Simulation summary

PET-OMat-S (machine-learned potential) gives CuPt-ordered AlGaAs2 in R3m a G_VRH of 39.73 GPa and a Young's modulus (Voigt–Reuss–Hill average) of 98.49 GPa.
GGA-PBEsol gives hexagonal Ag2CuSn in P-6m2, #187 (at 8 GPa) an atomic volume of 16 Å³/atom.
GFN1-xTB (tight binding) predicts that tetragonal ordered Sn0.25Si0.25Ge0.5 in I-42d, #122 (-3% biaxial strain in the (001) plane, other dimensions held) (remark: without LO-TO splitting) has a maximum zone-center phonon frequency (no LO-TO splitting) of 409 cm-1.
DFT-LDA gives Cd5S2Se2Te in I-4m2 (+0.75% biaxial strain in the (100) plane) a computed bandgap of 0.2 eV.
GGA-PBEsol predicts that trigonal RuCoNiSi6 in P3m1, #156 (+3% biaxial strain in the (0001) plane) has an atomic volume of 14 Å³/atom.
SCAN predicts that C14 Laves phase TaFe2 has a magnetic moment of 1.1 Bohr magnetons per atom.
r²SCAN predicts that rhombohedral cadmium metastannate in R32, #155 (remark: doubtful) has a directionally averaged hole effective mass (harmonic mean) of 1.740 m_e.
SevenNet-0 (machine-learned potential) gives tetragonal RhCoAl2 in P4/mmm, #123 (remark: without LO-TO splitting) a maximum zone-center phonon frequency (no LO-TO splitting) of 351 cm-1.
PET-OMAD-S (machine-learned potential) predicts that monoclinic Ga6P5As in Cm, #8 has a Debye temperature (elastic) of 383.2 K.
r²SCAN predicts that Mg2HgZn3S6 in P3m1 has an electron band mass of 0.23 m_e.
Experiment gives Pb2WO5 (C2/m) a = 14.213, b = 5.801, c = 7.348 Å (single crystal, 297 K, single-crystal X-ray diffraction, on the paper's own axes). r²SCAN gives monoclinic Pb2WO5 in C2/m, #12 a density of 7.966 g/cc, a mean nearest-neighbour distance of 1.987 Å, an a of 14.28 Å, a length of lattice vector b of 5.841 Å, a c of 7.385 Å and a β (conventional cell) of 113.4 °.
GGA-PBEsol predicts that inverse perovskite Ti3InN (+2.25% uniaxial strain along [110]) has a computed bandgap of 0.0 eV.
Experimentally, Ir (Fm-3m) has a C44 of 270 GPa (0 K). r2SCAN+rVV10 predicts that face-centered cubic iridium has an elastic constant C44 of 290.2 GPa.
GGA-PBEsol predicts that NiAg2Cu4 in I4mm (at 8 GPa) has an a of 2.726 Å, a c of 22.88 Å, a density of 10.32 g/cc, a mean nearest-neighbour distance of 2.470 Å, a shortest center-to-vertex distance in the Ni coordination polyhedron of 2.394 Å and a longest Ni–X distance (X = first-shell neighbor) of 2.395 Å.
PET-OMat-S (machine-learned potential) predicts that rhombohedral PbSnAs2 in R3m, #160 (remark: doubtful: it includes the strain energy of another functional's geometry) has a formation energy per atom of 0.0 eV/atom.
r²SCAN gives monoclinic Ti2V2Si3Pd in Pm, #6 (+2% uniaxial strain along [001], other dimensions held) a DOS near E_F (about ±0.2 eV) of 0.690 states/eV per atom, an energy difference ΔE with respect to the unstrained lattice of 3.719 meV atom⁻¹ and a σ (uniaxial, tension positive) of 4.189 GPa.
GGA-PBE gives Mo3Ni2P in Fd-3m an atomic volume of 13 Å³/atom.
When AlSb (F-43m) is measured, the formation enthalpy is -50.4 kJ/mol (298 K). WC predicts that wurtzite AlSb in P63mc (started as wurtzite) has a formation energy per atom of -0.1 eV/atom.
PET-OMAD-S (machine-learned potential) gives monoclinic Y3Sc2In3N8 in Cm, #8 (+3% biaxial strain in the (010) plane, other dimensions held) an energy difference ΔE with respect to the unstrained lattice of 27.18 meV atom⁻¹ and an average in-plane stress (σ_xx + σ_yy)/2 (tensile > 0) of 10.66 GPa.
PET-OMat-S (machine-learned potential) gives orthorhombic InAl2Sb2As in Imm2, #44 an atomic volume of 30 Å³/atom.
GGA-PBEsol gives tetragonal Th3Al2 in P4/mbm, #127 (+3% biaxial strain in the (001) plane, other dimensions held) (remark: without LO-TO splitting) a maximum zone-center phonon frequency (no LO-TO splitting) of 285 cm-1.
GLLB-SC predicts that half-Heusler HfPtGe in F-43m, #216 has a directionally averaged hole effective mass (harmonic mean) of 0.321 m_e.
MACE-MPA-0 (machine-learned potential) gives Pb2SnTiO6 in P4mm (+2% biaxial strain in the (001) plane) an energy difference ΔE with respect to the unstrained lattice of 6.001 meV atom⁻¹ and an average in-plane stress (σ_xx + σ_yy)/2 (tensile > 0) of 3.582 GPa.
GGA-PBEsol predicts that monoclinic ordered TiNiGe0.5Si1.5 in Pm, #6 (remark: doubtful: it includes the strain energy of another functional's geometry) has a formation energy per atom of -0.5 eV/atom.
GGA-PBE predicts that hexagonal PtAu in P-6m2, #187 (remark: doubtful) has a DOS near E_F (about ±0.2 eV) of 0.489 states/eV per atom.
DFT-LDA predicts that BaHgAsF in P4/nmm has a computed bandgap of 0.0 eV.
DFT-LDA predicts that cubic Ba2ZrMoO6 in Fm-3m, #225 (-2.4% uniaxial strain along [111]) (remark: doubtful) has a highest spin magnetic moment among all atomic sites of 0.001 Bohr magnetons.
GLLB-SC predicts that rhombohedral ordered Mg0.5Zn0.5Se in R3m, #160 (at 4.5 GPa) has a computed smallest direct gap of 3.272 eV.
PBE+U gives orthorhombic Ba4Co2Cr2O9 in Fmm2, #42 a magnetic moment of 0.0 Bohr magnetons per atom.
HSE06@PBE gives In4Te2SeS in P3m1 (-1% biaxial strain in the (0001) plane) a computed bandgap of 0.6 eV.
HSE gives monoclinic ordered Sn0.5Ge0.5BiSbTe4 in P2, #3 (remark: doubtful: the step to a band edge, which was taken from another method's bands, may not hold here) a computed smallest direct gap of 0.394 eV.
GGA-PBEsol predicts that orthorhombic ordered Ta0.4Nb0.6C in Immm, #71 (on the lattice of Ta2Nb3N5) (remark: doubtful) has a DOS near E_F (about ±0.2 eV) of 0.315 states/eV per atom.